Calculated properties

Task: estimate the r2SCAN result for tetragonal Na2GaAlSi2O8 (P-4) (remark: without LO-TO splitting).
Answer: highest zone-center phonon frequency 1043 cm-1

Q: What does r2SCAN give for beta-GaO(OH) (Pmn21)?
A: The density is 5.41 g/cm³, the energy above competing phases is 14 meV/atom and the cohesive energy is 4.42 eV/atom.
Experiment gives GaO(OH) (orthorhombic, Pnma) a density of 5.23 g/cm³ (298 K).

Task: estimate the DD-RSH-CAM with spin-orbit coupling result for monoclinic InSbBr6 (C2).
Answer: computed band gap 3.60 eV

Q: What does r2SCAN+rVV10 give for rock-salt AgBr?
A: The density-of-states mass of the electrons is 0.22 mₑ, the electron mass in the lightest direction is 0.22 mₑ, the electron mass in the heaviest direction is 0.22 mₑ, the electrons' distance to the next band at their edge is 5.00 eV, the density-of-states mass of the holes is 5.19 mₑ and the hole mass in the lightest direction is 0.66 mₑ.
In the lab, it shows an electron mass of 0.215 m_e and a hole mass of 0.79 m_e (single crystal, polaron mass; one of two values from band anisotropy, cyclotron resonance).

Q: What does an independent-particle absorption spectrum (r2SCAN, shifted to HSE06's gap) give for tetragonal SrHI (P4/nmm) (gap: HSE06, wavelength: 532, thickness: 500)?
A: The computed height of the onset of absorption above the band gap is 0.78 eV, the spread of the onset of absorption between polarisations is 0.10 eV, the absorption coefficient at 532 nm is 0.00 per μm, the limiting solar efficiency of a film 500 nm thick is 0.0 %, the refractive index at 532 nm is 2.04 and the birefringence at 532 nm is 0.011.

Task: estimate the r2SCAN result for rhombohedral Ti5N3S2 (R-3m).
Answer: volume 11.5 Å³/atom

Q: What does HSE06 give for GaSbO4 (I41md)?
A: The computed band gap is 2.91 eV.

Q: What does r2SCAN give for monoclinic LaP3 (C2/m)?
A: The net magnetic moment is 0.00 μB/atom.